DFT results

| crystal | symmetry | system | method | remark | result | observed |
|---|---|---|---|---|---|---|
| R8 silicon | R-3 | - | spline MEAM (force field) | doubtful | V/N 17.2 Å3/atom | Si (Fd-3m): volume 20.02 Å³/atom (298 K, diffraction) |
| tetragonal niobium(V) oxide | I4/mmm | - | HSE06@PBE | - | theoretical minimum direct band gap 2.908 eV | Nb2O5 (orthorhombic, Pbam): band gap 3.5 eV |
| trigonal Mo<sub>2</sub>Se<sub>3</sub>Te | P3m1 | -0.8% biaxial strain parallel to (0001) | DFT-LDA | - | average electron effective mass 0.55 m_e | - |
| orthorhombic RuAsP | Pmn2<sub>1</sub> | - | GGA-PBEsol | - | average electron effective mass 0.72 m_e | - |
| tetragonal AgCuAu | I4mm | pressure: 16 GPa | GGA-PBEsol | - | V/N 13.8 Å3/atom | - |
| monoclinic HfW<sub>2</sub>TiO<sub>8</sub> | Pm | -3% uniaxial deformation along [010] | GGA-PBEsol | - | V/N 11.1 Å3/atom | - |
| hcp aluminum | - | - | GGA-PBEsol | - | bulk elastic modulus 79 GPa | Al (Fm-3m): bulk modulus 75 GPa (adiabatic) |
| tetragonal CsAgO | I4/mmm | - | GGA-PBEsol | - | theoretical energy band gap 1.42 eV | - |
| Li2TaNbO6 | R3 | - | PET-MAD-S 1.6 (machine-learned potential) | - | V/N 10.5 Å3/atom | - |
| tetragonal RbPbI<sub>2</sub>Br | P4/mmm | - | DFT-LDA | doubtful: it includes the strain energy of another functional's geometry | relative energy E<sub>rel</sub> (reference: Pmmm structure) 8.81 meV/atom | - |
| rhombohedral Fe<sub>4</sub>Ni | R-3m | - | BLYP | doubtful: it includes the strain energy of another functional's geometry | E<sub>f</sub> 0.01 eV/atom | - |
| trigonal Sr<sub>2</sub>CaO<sub>3</sub> | P-3m1 | -1.2% biaxial strain parallel to (0001) | rigid-ion Morse (force field) | - | strain energy E<sub>s</sub> 1.891 meV/atom; average in-plane stress (σ<sub>xx</sub> + σ<sub>yy</sub>)/2 (tensile > 0) -1.642 GPa | - |